Calculated properties

[DFT (PBEsol)] HfS2 (P21/c): compression modulus = 74 GPa; vs experiment: HfS2 (P-3m1): bulk modulus = 31.9 GPa
[r2SCAN meta-GGA] Sr2HfZrO6 (P21/c, No. 14), +2.4% biaxial strain in the (001) plane: strain energy Es = 14.41 meV per atom, mean in-plane stress (negative in compression) = 6.943 GPa
[r2SCAN meta-GGA] TaCo3 (R-3m, No. 166), +2.4% biaxial strain in the (0001) plane: near-Fermi-level density of states (DOS, window half-width ≈ 0.4 eV) = 0.928 states/eV per atom
[r2SCAN meta-GGA] Sr2Fe7F18 (P-1, No. 2): calculated k-mesh bandgap (can be wider than the actual bandgap, values under 0.1 eV given as 0) = 1.13 eV
[PET-MAD-S 1.6 (machine-learned potential)] MgGePb2N4 (I-4, No. 82): elastic tensor component C44 = 43.49 GPa, isotropic Poisson ratio (VRH) = 0.394, longitudinal wave speed cL in a polycrystal = 4.172 km/s, S-wave velocity of the polycrystalline material = 1.746 km/s, Debye temperature from elastic wave velocities = 237.0 K
[DFT (PBEsol)] Ru2CoIrSi8 (R-3m, No. 166): calculated E_gap = 0.00 eV
[LAK] CdHgSSe (P3m1, No. 156): average volume per atom = 29.0 A^3/atom
[PBE+D3(BJ)] ordered FeSe0.25Te0.75 (P4mm, No. 99), -4.5% uniaxial strain along [100]: near-Fermi-level density of states (DOS, window half-width ≈ 0.2 eV) = 0.646 states/eV per atom, spin polarisation of the electronic states near the Fermi level = 18.26 %, maximum local spin moment = 2.082 μ_B, strain energy Es = 6.927 meV per atom, σ (uniaxial, tension positive) = -2.367 GPa
[PBE0@PBE] BaPbHf2O6 (P4/mmm, No. 123), -3% biaxial strain in the (001) plane, other dimensions held: calculated E_gap = 5.59 eV
[DFT (PBEsol)] WMn3Co4P4 (Pm, No. 6): total magnetic moment per atom = 0.81 μ_B/atom
[DFT (PBEsol)] InGaNAs (R3m): average volume per atom = 18.6 A^3/atom
[DFT (PBEsol)] Sn2S3Se (Imm2): average volume per atom = 23.9 A^3/atom
[DFT (PBEsol)] Ru2Ni2CuAl5 (P2/m, No. 10), -1.2% uniaxial strain along [001]: near-Fermi-level density of states (DOS, window half-width ≈ 0.2 eV) = 0.359 states/eV per atom, strain energy Es = 1.132 meV per atom
[PBEsol+D3(BJ)] Rb3Au3Sb2 (R-3m, No. 166), -0.75% uniaxial strain along [0001]: average volume per atom = 28.7 A^3/atom; vs experiment: unstrained Rb3Au3Sb2 (R-3m): volume = 32.49 Å³/atom (diffraction)
[DFT-LDA] AuBiAsBr (R3m, No. 160), -0.8% uniaxial strain along [1-100]: near-Fermi-level density of states (DOS, window half-width ≈ 0.2 eV) = 0.133 states/eV per atom
[DFT (PBE)] cubic GaP: compression modulus = 77 GPa; vs experiment: bulk modulus = 89.3 GPa